DFT results

LiCdPtSn (F-43m) was studied in PBEsol, where its bulk modulus equals 100 GPa.
PbSi$_5$C$_6$ (P3m1) (biaxial ε$_∥$ = +0.8%, (10-10) plane) was studied in PBEsol (remark: doubtful: the gap is so narrow that the bands may be crossed or inverted), where its calculated band gap equals 0.07 eV.
Experimentally, unstrained SiO2 (P3221) has a volume of 12.57 Å³/atom (diffraction). Within r2SCAN, alpha-quartz SiO2 (P3221) (-2.4% biaxial strain in the (0001) plane) is found to have a volume of 12.1 Å³/atom.
Within PET-MAD-S 1.6 (machine-learned potential), ScInN2 (P4/mmm) (-0.5% uniaxial strain along [100]) (remark: without LO-TO splitting) is found to have a highest zone-center phonon frequency of 515 cm-1.
Within SevenNet-l3i5 (machine-learned potential), Pb$_2$SnTiO$_6$ (P4/mmm) is found to have a bulk modulus of 153 GPa.
Within HSE06@PBE, W2SSe3 (P-6m2) (-2% uniaxial strain along [11-20]) is found to have a calculated band gap of 0.97 eV.
Within r²SCAN+D3(BJ), LiGaAsCl (I2$_1$2$_1$2$_1$) (biaxial ε$_∥$ = -2%, (010) plane) is found to have a calculated band gap of 1.47 eV.
Within r2SCAN, Ag14Mn2O9 (P3) is found to have a net magnetic moment of 0.00 μB/atom.